- YCrGe₃ (P6₃/mmc): GGA-PBEsol lowest optical-branch frequency at the BZ center (negative for an imaginary mode) 58.13 cm⁻¹
- cesium bromide (Pm3̄m), constrained to the CsI lattice: optB88-vdW calculated direct band gap 3.795 eV; vs experiment: unstrained CsBr (CsCl type, Pm-3m): band gap = 7.3 eV (mostly low-temperature values)
- Mn₅NiSnGe (Amm2): MACE-MPA-0 (machine-learned potential) lowest optical-branch frequency at the BZ center (negative for an imaginary mode) 67.97 cm⁻¹
- WNb2Mo3Co7 (R3m), +1.5% biaxial strain in the (11-20) plane, other dimensions held: GGA-PBEsol net magnetization 0.2 μB per atom
- YSc₂GaN₄ (Cm): PET-OMat-S+D3(BJ) (machine-learned potential) bulk modulus K 176 GPa
- Ni₂Ag₂CdGe (P6̄m2): revPBE calculated energy gap 0.0 eV
- germanium monosulfide (R3m): optB88-vdW calculated direct band gap 0.682 eV; vs experiment: GeS (Pnma): smallest direct gap = 1.6 eV (single crystal, room-temperature absorption)
- Li4Ag2ZnGe (R3m): PBE+D3(BJ) (remark: doubtful: it includes the strain energy of another functional's geometry) formation enthalpy -0.3 eV per atom
- spinel tin nitride (Fd3̄m): GGA-PBEsol energy relative to the P31c phase -151.5 meV per atom
- Sc₄O₄TeSe (Cmmm): SevenNet-l3i5 (machine-learned potential) formation enthalpy -2.8 eV per atom
- Pb₃Hg₂Te₅ (C2/m), +1.2% equibiaxial strain in (100): MACE-MPA-0 (machine-learned potential) volume 34 Å3/atom
- Ag₃Ga₃Sn₂ (Pmm2), at 2 GPa: GGA-PBE unit-cell edge length a 4.624 angstrom, cell parameter along the b axis 5.807 angstrom, length of lattice vector c 6.026 angstrom, ρ 7.905 g/cm3, nearest-neighbor distance averaged over all atoms 2.876 angstrom, shortest bond length from Sn to its first coordination sphere 2.968 angstrom